We ran SevenNet-l3i5 (machine-learned potential) on Al3InO6 (Cm, monoclinic) and found that its volume is 11 Å³/atom. We ran PBE on Al2SbAs (P-4m2, tetragonal) and found that its volume is 27 Å³/atom. When Al5As4Sb (R3m, rhombohedral) is calculated with PBEsol, the volume is 24 Å³/atom. When CoNiGeSi (P21) is calculated with PET-OMat-S (machine-learned potential), the volume is 12 Å³/atom. When LiYNCl (R3m, rhombohedral) is calculated with PBE, the volume is 17 Å³/atom. We ran PBE on PdNi3Si4 (P2_1/m, monoclinic) and found that its volume is 13 Å³/atom. We ran PBE+D3(BJ) on Bi4Sb4Se6Te5S (Pm, monoclinic) and found that its volume is 29 Å³/atom. When Bi2P2Te2S (P2/m, monoclinic) is calculated with SevenNet-l3i5 (machine-learned potential) (remark: doubtful: it relaxed to a cell whose proportions differ from the given one's by over 8%), the volume is 29 Å³/atom. When InGaN2 (C2/m, monoclinic) is calculated with PBE, the volume is 11 Å³/atom. When WMo3 (R-3m, rhombohedral) is calculated with PET-OMat-S (machine-learned potential), the volume is 16 Å³/atom. When SiGe3C2O2S2 (P1, triclinic) is calculated with MACE-MPA-0 (machine-learned potential), the volume is 17 Å³/atom. We ran PET-OMat-S (machine-learned potential) on Mg3Cd2Be3S8 (Cmm2, orthorhombic) and found that its volume is 20 Å³/atom. When SnSiO4 (I4_1md, tetragonal) is calculated with PBE, the volume is 10 Å³/atom. We ran PBEsol on Zn4SeS3 (P-43m, cubic) and found that its volume is 20 Å³/atom. When WMo3S5Se3 (Pm, monoclinic) is calculated with GFN1-xTB (tight binding) (remark: doubtful: it relaxed to a cell whose proportions differ from the given one's by over 8%), the volume is 18 Å³/atom. We ran PET-MAD-S 1.6 (machine-learned potential) on Cd3Se2Te (P6_3mc, hexagonal) and found that its volume is 31 Å³/atom. When Ti5Nb (Cm, monoclinic) is calculated with PBE, the volume is 18 Å³/atom. In the lab, Cu (Fm-3m) shows a volume of 11.81 Å³/atom (diffraction). When hcp copper is calculated with EAM (force field), the volume is 12 Å³/atom. When CdHg2S3 (P3m1, trigonal) is calculated with PBE, the volume is 27 Å³/atom. When AlGa2PAs2 (P1) is calculated with PBEsol, the volume is 22 Å³/atom. We ran PBE on In3AlGa2P3As3 (P31m, trigonal) and found that its volume is 25 Å³/atom. We ran PBEsol on KIn2Ga (F-43m, cubic) and found that its volume is 25 Å³/atom. Measurements on In2O3 (R-3c) find a volume of 12.61 Å³/atom (diffraction). We ran SevenNet-0 (machine-learned potential) on In2O3 (Pbcn) and found that its volume is 13 Å³/atom. We ran PET-OMat-S (machine-learned potential) on Na2Au2PbGe (Cm) and found that its volume is 24 Å³/atom.